DFT (r2SCAN) run on monoclinic KH₃NBr (P2₁, monoclinic) finished: theoretical bandgap energy = 4.66 eV
optPBE-vdW run on ilmenite-type MgGeO₃ finished: theoretical bandgap energy = 3.68 eV [expt.: MgGeO3 (Pbca): optical gap 5.68 eV (polycrystal, 295 K, diffuse reflectance)]
DFT-PBEsol run on tetragonal MgNiGa₅ (P4/mmm, tetragonal) finished: theoretical bandgap energy = 0.00 eV
evGW0@r2SCAN run on trigonal Ca₂MnI₆ (P3̄1m, trigonal), at 1 gigapascals finished: theoretical bandgap energy = 4.87 eV